SCAN predicts that rock-salt LiI has a V/N of 27.1 Å^3/atom. Experimentally, it has a volume of 27.00 Å³/atom (diffraction). DFT-PBE gives ZnSnSb2 in I-42d a theoretical VBM–CBM gap of 0.00 eV. In experiments on ZnSnSb2 (I-42d), the band gap is 0.4 eV (chalcopyrite, 298 K).